{"formula": "low albite (NaAlSi3O8)", "measured": "refractive index 1.529 (albite, average index), size of the birefringence 0.008 (albite)", "xc": "r2SCAN shifted to the HSE06 gap", "refractive index at long wavelengths": 1.52, "electronic permittivity": 2.30, "refractive index at 589 nm": 1.53, "birefringence at long wavelengths": 0.005, "birefringence at 589 nm": 0.005, "Abbe number": 83}
{"formula": "triclinic C20H20CuN10O8", "sg": "P-1", "xc": "r2SCAN+rVV10", "other spins edge below the valence band top [eV]": 0.00, "other spins edge above the conduction band bottom [eV]": 1.73}
{"formula": "La6N5", "sg": "C2/m", "xc": "r²SCAN", "resistivity times mean free path along worst axis [×10⁻¹⁶ Ω m²]": 30.9, "spin polarisation of current [%]": -3}
{"formula": "cubic AlTi3N4", "sg": "Pm-3m", "xc": "r²SCAN", "permittivity at 633 nm (ε1)": -5.3, "permittivity at 633 nm (ε2)": 2.1}
{"formula": "Ge3H", "sg": "R-3m", "xc": "r2SCAN+rVV10", "energy above hull [meV/atom]": 73, "cohesive energy [eV/atom]": 3.56, "density [g/cm³]": 4.68}
{"formula": "tetragonal MgZr2Ru5B2", "sg": "P4/mbm", "xc": "r²SCAN", "mean Bader basin volume (Mg) [Å³]": 5.0, "mean Bader basin volume (Zr) [Å³]": 12.5, "mean Bader basin volume (Ru) [Å³]": 18.1, "mean Bader basin volume (B) [Å³]": 7.7}
{"formula": "tetragonal YGa2Sb", "sg": "P4/mmm", "xc": "r²SCAN", "states at Fermi level with spin-orbit coupling [per eV per atom]": 0.27}
{"formula": "hexagonal CaCuSb", "sg": "P-6m2", "xc": "r²SCAN", "resistivity times mean free path along worst axis [×10⁻¹⁶ Ω m²]": 215}
{"formula": "rhombohedral Ca2YAg2Al7", "sg": "R-3m", "xc": "r²SCAN", "permittivity at 633 nm (ε1)": -0.87, "permittivity at 633 nm (ε2)": 24}
{"formula": "rhombohedral Rb2HgGeBr6", "sg": "R-3", "xc": "r2SCAN+rVV10", "volume [Å³ per atom]": 32.6}
{"formula": "orthorhombic BaSr3Pd", "sg": "Cmmm", "xc": "r2SCAN+rVV10", "mean Bader basin volume (Ba) [Å³]": 49.3, "mean Bader basin volume (Sr) [Å³]": 42.1, "mean Bader basin volume (Pd) [Å³]": 58.1}
{"formula": "hexagonal VIrGe", "sg": "P-6m2", "case": "Mössbauer signal from 193Ir nuclei", "xc": "r²SCAN", "isomer shift against Ir metal (Ir) [mm/s]": 0.16}
{"formula": "rhombohedral indium(II) telluride", "sg": "R-3m", "measured": "InTe (I4/mcm): hole mass 0.2 m_e (in the basal plane, ARPES), hole mass 2 m_e (along c, ARPES)", "xc": "r2SCAN+rVV10", "hole mass (in the ab plane) [m_e]": 1.1, "hole mass (along c) [m_e]": 0.097}
{"formula": "beta-CsCoO2", "xc": "r2SCAN+U", "gap slope with pressure [meV/GPa]": -19.3, "computed gap slope with log volume [eV]": 0.72, "computed least direct gap slope with log volume [eV]": 0.46, "log moment slope with log volume": 0.05, "hydrostatic bulk modulus [GPa]": 37.2}
{"formula": "monoclinic NaAg5Br6", "sg": "C2/m", "xc": "r2SCAN+rVV10 shifted to the HSE06 gap", "computed onset above band gap [eV]": 1.56, "onset of direct absorption at 10 per μm [eV]": 4.28, "direct absorption at 589 nm [per μm]": 0.00, "efficiency of an ideal solar cell 0.5 μm thick by direct absorption [%]": 0.5}
{"formula": "trigonal LaScRh2Ga2", "sg": "P-3m1", "xc": "r²SCAN", "states at the Fermi level per eV per atom of its element (La 5d)": 0.94, "states at the Fermi level per eV per atom of its element (La 4f)": 0.16, "states at the Fermi level per eV per atom of its element (Sc 3d)": 0.52, "states at the Fermi level per eV per atom of its element (Rh 4d)": 0.45, "states at the Fermi level per eV per atom of its element (Ga 4s)": 0.023, "states at the Fermi level per eV per atom of its element (Ga 4p)": 0.85}